DFT results

Pb2Nb2O3(SeO3)4 (C2/c) | SCAN | volume: 15.6 Å³ per atom [measured: volume = 15.45 Å³/atom (293 K, diffraction)]
CaIrO3 (No. 63) | LDA | volume: 10.8 Å³ per atom [measured: volume = 11.34 Å³/atom (diffraction)]
monoclinic GeP | r²SCAN | volume: 22.6 Å³ per atom [measured: volume = 20.75 Å³/atom (90 K, diffraction)]
β-UO3 (No. 4) | AM05 | volume: 15.4 Å³ per atom [measured: UO3 (Pm-3m): volume = 17.82 Å³/atom (diffraction)]